Calculated properties

We ran PET-OMat-S (machine-learned potential) on NiCoSi4 in R-3m (at p = 1.5 GPa) and found that its average volume per atom is 12.8 A^3/atom. When CsLiTaNbO6 in R3m is calculated with GGA-PBEsol, the calculated minimum direct band gap is 2.577 eV. When alpha-AuO2F6 (at p = 4.5 GPa) is calculated with r²SCAN+D3(BJ), the average volume per atom is 11.1 A^3/atom. Experimentally, AuO2F6 (P-1) at ambient pressure has a volume of 13.27 Å³/atom (diffraction). When AgIn in C2/m is calculated with GGA-PBEsol (remark: without LO-TO splitting), the ω_max(Γ) is 161 cm-1. We ran PET-OMAD-S (machine-learned potential) on SiGe2P4 in P21/m and found that its frequency of the lowest Γ-point optical mode (negative values denote imaginary frequencies) is -111.5 cm-1. We ran MACE-MPA-0 (machine-learned potential) on PdCu3 in Pm-3m (fixed PdAu3 cell) and found that its frequency of the lowest Γ-point optical mode (negative values denote imaginary frequencies) is 49.63 cm-1. When Au2BaSnO4 in P-3m1 is calculated with MACE-MPA-0 (machine-learned potential) (remark: without LO-TO splitting), the ω_max(Γ) is 599 cm-1. When TlSe in P63/mmc ((0001) plane strained biaxially by -0.5%) is calculated with r²SCAN, the average volume per atom is 33.0 A^3/atom. In experiments on unstrained TlSe (I4/mcm), the volume is 28.02 Å³/atom (diffraction). When 1T-RhTe2 is calculated with PBE+D3(BJ), the average DOS within approximately ±0.2 eV of the Fermi level is 0.535 states/eV per atom, the Fermi velocity averaged over the Fermi surface is 6.646 10⁵ m/s, the Drude plasma energy ħω_p averaged over directions is 5.707 eV, the intraband plasma frequency ωp (E ∥ ab) is 6.128 eV, the ωp ∥ c is 4.754 eV and the ρ0λ averaged over transport directions is 11.70 10⁻¹⁶ Ω m². We ran r²SCAN on NbTiMoN3 in Amm2 ((001) plane strained biaxially by +1.6%) and found that its average volume per atom is 10.4 A^3/atom. We ran GGA-PBEsol on Ru4CoNiAl6 in Cmmm ((001) plane strained biaxially by +1%) and found that its cell parameter a is 4.156 Å, its cell length b is 12.48 Å, its lattice constant c is 5.932 Å, its calculated density is 7.381 g cm⁻³, its average distance from each atom to its closest neighbor is 2.528 Å and its shortest Ni–neighbor distance in the first coordination shell is 2.556 Å. We ran Stillinger-Weber (force field) on CdZnSeS in Pmm2 ((001) plane strained biaxially by -3%) and found that its average volume per atom is 23.0 A^3/atom. We ran r²SCAN+rVV10 on CuGeO2 in P4mm (at 1 GPa) and found that its average volume per atom is 13.3 A^3/atom. When Hg3S2Te in P3m1 is calculated with DFT-LDA, the isotropic shear modulus μ (Hill approximation) is 13.73 GPa, the Young's modulus E in the Hill approximation is 38.69 GPa, the elastic stiffness coefficient c33 is 94.12 GPa, the elastic stiffness coefficient c44 is 9.76 GPa, the vt (polycrystal) is 1.293 km s⁻¹ and the Debye temperature from elastic wave velocities is 145.9 K. We ran HSE06@PBE on γ-InSe in R3m and found that its calculated VBM–CBM gap is 0.85 eV. Experimentally, InSe (R3m) has a band gap of 1.25 eV (γ, single crystal, 298 K, PL peak energy, exfoliated multilayer flake about 20 nm thick, photoluminescence). We ran SevenNet-0 (machine-learned potential) on Heusler LiIrGa2 ((001) plane strained biaxially by +3%) and found that its average volume per atom is 14.1 A^3/atom. Experimentally, unstrained LiIrGa2 (Fm-3m) has a volume of 13.53 Å³/atom (diffraction).